## orthorhombic C16H8O3 in P212121
HSE06+D3(BJ) results
remark: doubtful: it includes the strain energy of another functional's geometry
heat of formation: -0.07 eV per atom

## monoclinic Au6Pd2Cr in C2/m
PBEsol+DMFT results
calculated band gap Eg: 0.00 eV

## orthorhombic Zn5CoSc6 in Immm
DFT (r2SCAN) results
mass density: 5.078 g cm⁻³
average nearest-neighbor distance ⟨dNN⟩: 2.798 Å
unit-cell edge length a: 4.643 Å
b-axis length: 6.654 Å
c: 13.88 Å
⟨d⟩ from the Co site to its 8 NNs: 2.773 Å

## hexagonal Sn2Ti6As in P-62m
hybrid DFT (HSE06) results
heat of formation: -0.59 eV per atom

## Ba4Co2AuZn in P-6m2, on the lattice of Ba4Rh2AuZn
r2SCAN+rVV10 results
remark: doubtful: the cell isn't fully relaxed
calculated band gap Eg: 0.00 eV

## monoclinic HgCdMg4S6 in P2/m
SCAN0 results
calculated band gap Eg: 2.46 eV

## orthorhombic Pb5Se2S2Te in Immm
PET-OMat-S (machine-learned potential) results
lowest Γ-point phonon frequency excluding acoustic modes (imaginary reported as negative): -55.97 1/cm

## tetragonal SnAl2Se in I-42d
DFT (PBEsol) results
remark: doubtful
orientationally averaged effective hole mass (harmonic average): 0.479 m0

## monoclinic In2TlCsCl4 in P2/m
hybrid DFT (HSE06) results
calculated minimum vertical band gap: 2.983 eV

## orthorhombic MnKFrF5 in Pmmm
DFT (r2SCAN) results
remark: doubtful
orientationally averaged effective hole mass (harmonic average): 2.649 m0

## tetragonal Cu5Ag2 in I4/mmm, initial structure: I4/mmm
DFT (r2SCAN) results
calculated band gap Eg: 0.00 eV

## Sr2ZnGeN in P21/m
DFT (r2SCAN) results
electronic density of states near the Fermi level (within about 0.2 eV): 0.521 states/eV per atom
arithmetic mean of the Voigt and Reuss shear moduli: 28.63 GPa
Young's modulus E in the Hill approximation: 72.43 GPa
VRH Poisson's ratio: 0.265
vL (polycrystal): 4.377 km s⁻¹
transverse elastic wave velocity in the polycrystal: 2.475 km s⁻¹

## La8IrRuZn6 in Cmmm, at 2 GPa
DFT (r2SCAN) results
longest Ru–X distance (X = first-shell neighbor): 3.130 Å
dilatation ΔV/V: -3.100 %

## monoclinic Sn3SiS4Se4 in P2/m, biaxially strained by -0.75% in the (100) plane
HSE06+D3 results
V/N: 23.9 Å3/atom

## trigonal Co2Fe7 in P-3m1
PET-OMat-S (machine-learned potential) results
arithmetic mean of the Voigt and Reuss shear moduli: 89.34 GPa
Young's modulus E in the Hill approximation: 228.4 GPa
c11: 305.5 GPa
c12: 113.4 GPa
c13: 97.00 GPa
c33: 320.1 GPa

## rhombohedral In5B3As5Sb3 in R3m
rMS-RPBEl results
electronic density of states near the Fermi level (within about 0.4 eV): 0.187 states/eV per atom

## orthorhombic Cd2Pb2S3Te in Amm2
hybrid DFT (HSE06) results
V/N: 30.8 Å3/atom

## tetragonal BaLi2SiO4 in I-42m, biaxially strained by +1% in the (100) plane
GW (G₀W₀@HSE06) results
calculated band gap Eg: 7.40 eV

## triclinic C8H6F4 in P-1
DFT (LDA) results
remark: doubtful
orientationally averaged effective hole mass (harmonic average): 5.316 m0

## rhombohedral CrMn2GeS6 in R3, uniaxial strain ∥ [0001]: +1.5%
DFT (PBEsol) results
total magnetic moment per atom: 0.60 μB per atom

## monoclinic Nb2Se3 in P21/m, biaxially strained by +1.2% in the (100) plane
TM results
calculated band gap Eg: 0.00 eV
experimental value: unstrained Nb2Se3 (P21/m): band gap = 0 eV (a metal, no gap)

## monoclinic V2Ti3N4 in C2/m
DFT (r2SCAN) results
shortest V–neighbor distance in the first coordination shell: 1.967 Å
longest V–X distance (X = first-shell neighbor): 2.093 Å

## Ag3PO4 in P-43n, +1.6% uniaxial strain along [001], other dimensions held
sX-LDA results
calculated minimum vertical band gap: 1.947 eV
median of the optical transition energies: 10.05 eV

## orthorhombic Fe4Se5 in Cmcm
hybrid DFT (HSE06) results
remark: not the ground state; doubtful: it includes the strain energy of another functional's geometry
heat of formation: -0.02 eV per atom

## CrIBr2 in C2, spins alternating (100) planes
TASK results
total magnetic moment per atom: 0.00 μB per atom

## Cu3PSSe3 in Cm
DFT (r2SCAN) results
remark: without LO-TO splitting
ω_max(Γ): 408 1/cm

## Fr2KAlCl6 in Fm-3m
DFT (r2SCAN) results
calculated minimum vertical band gap: 5.356 eV

## cubic SnMn3 in Pm-3n, in the unit cell of V3Sn
mTASK results
calculated band gap Eg: 0.00 eV
experimental value: unstrained SnMn3 (P63/mmc): band gap = 0 eV (a metal, no gap)

## rhombohedral NiCo2Si2 in R3m
HSE12 results
calculated band gap Eg: 0.00 eV

## tetragonal AlMnCr in I4mm
hybrid DFT (HSE06) results
remark: doubtful: it includes the strain energy of another functional's geometry
heat of formation: 0.74 eV per atom

## rhombohedral CuSr2O2I in R-3m, biaxially strained by -0.8% in the (0001) plane
DFT (r2SCAN) results
elastic strain energy: 1.137 meV atom⁻¹
direction-averaged in-plane stress σip (positive for tension): -0.836 GPa

## Ba3Ag3Cd2InGe6 in F222
DFT (PBEsol) results
V/N: 23.2 Å3/atom